{"compound": "Sn4TiS4Se6", "space_group": "P3m1", "system": "+2.25% biaxial strain in the (0001) plane", "method": "optB88-vdW", "volume per atom [Å³ per atom]": 25.2}
{"compound": "InK₄I₃Br₂", "space_group": "C2/m, #12", "method": "PET-MAD-S 1.6+D3(BJ) (machine-learned potential)", "volume per atom [Å³ per atom]": 39.6}
{"compound": "Si₅C₂Ge₃", "space_group": "R3m, #160", "system": "under 8 GPa", "method": "HSE06 hybrid DFT", "volume per atom [Å³ per atom]": 15.4}
{"compound": "Ga₂Se₂S", "space_group": "Cm, #8", "system": "-1.5% (100) biaxial strain", "method": "r²SCAN+D3(BJ)-ATM", "volume per atom [Å³ per atom]": 21.9}
{"compound": "NiB", "space_group": "Pnma", "method": "r2SCAN meta-GGA", "volume per atom [Å³ per atom]": 7.9, "measured": "NiB (Cmcm): volume = 8.02 Å³/atom (diffraction)"}
{"compound": "V₃ZrC₂N₂", "space_group": "Pmmm, #47", "method": "r2SCAN meta-GGA", "volume per atom [Å³ per atom]": 9.7}
{"compound": "B11 AuTi", "space_group": "P4/nmm, #129", "system": "+2.4% [001] uniaxial strain", "method": "r2SCAN meta-GGA", "volume per atom [Å³ per atom]": 16.9, "measured": "unstrained AuTi (Pm-3m): volume = 17.23 Å³/atom (diffraction)"}
{"compound": "MoW₂Ta", "space_group": "Immm, #71", "system": "under 16 GPa", "method": "r²SCAN+D3(BJ)-ATM+SOC", "volume per atom [Å³ per atom]": 15.4}
{"compound": "δ-molybdenum mononitride", "space_group": "P6₃mc, #186", "method": "OFR2", "volume per atom [Å³ per atom]": 10.0, "measured": "volume = 10.01 Å³/atom (diffraction)"}
{"compound": "GaAlTi₁₀", "space_group": "C2/m, #12", "method": "r2SCAN meta-GGA", "volume per atom [Å³ per atom]": 16.7}
{"compound": "CuZn₄Si", "space_group": "P4/mmm, #123", "method": "HSE06 hybrid DFT", "volume per atom [Å³ per atom]": 16.5}
{"compound": "ScAs3Te6", "space_group": "R3m", "method": "vdW-DF-cx", "volume per atom [Å³ per atom]": 27.7}
{"compound": "Cd5Se3Te2", "space_group": "R3m", "method": "r²SCAN+SOC", "volume per atom [Å³ per atom]": 31.3}
{"compound": "VTiB₄", "space_group": "P6/mmm, #191", "system": "superlattice period 2 + 2", "method": "PET-OMAD-S (machine-learned potential)", "volume per atom [Å³ per atom]": 8.0}
{"compound": "TlLi₂AsI₆", "space_group": "R3̄, #148", "system": "+1% [0001] uniaxial strain", "method": "optB88-vdW", "volume per atom [Å³ per atom]": 37.9}
{"compound": "PdNb₃", "space_group": "P4/mmm, #123", "method": "BEEF-vdW", "volume per atom [Å³ per atom]": 17.5}
{"compound": "SnSi₆C", "space_group": "P4̄2m, #111", "system": "-2.4% (001) biaxial strain", "method": "MACE-MPA-0 (machine-learned potential)", "volume per atom [Å³ per atom]": 18.5}
{"compound": "Al₃YN₄", "space_group": "I4̄2m, #121", "method": "r2SCAN meta-GGA", "volume per atom [Å³ per atom]": 12.1}
{"compound": "Zr₂ScAl", "space_group": "Pmm2, #25", "method": "SevenNet-l3i5 (machine-learned potential)", "remark": "doubtful: it relaxed to a cell whose proportions differ from the given one's by over 8%", "volume per atom [Å³ per atom]": 21.9}
{"compound": "anatase-type tin(IV) oxide", "space_group": "I4₁/amd, #141", "method": "DFT-LDA", "volume per atom [Å³ per atom]": 13.3, "measured": "SnO2 (P42/mnm): volume = 11.92 Å³/atom (diffraction)"}
{"compound": "BaSr4N2Se2", "space_group": "C2/m", "method": "r2SCAN meta-GGA", "volume per atom [Å³ per atom]": 27.4}
{"compound": "PtTa", "space_group": "P4/mmm, #123", "method": "PBEsol+SOC", "volume per atom [Å³ per atom]": 15.9}
{"compound": "Al₂Ga₂As₂PSb", "space_group": "P2, #3", "method": "DFT-LDA", "volume per atom [Å³ per atom]": 23.1}
{"compound": "AuRbS", "space_group": "Cmcm, #63", "method": "PET-OMat-S (machine-learned potential)", "remark": "doubtful: it relaxed to a cell whose proportions differ from the given one's by over 8%", "volume per atom [Å³ per atom]": 32.8, "measured": "volume = 29.63 Å³/atom (diffraction)"}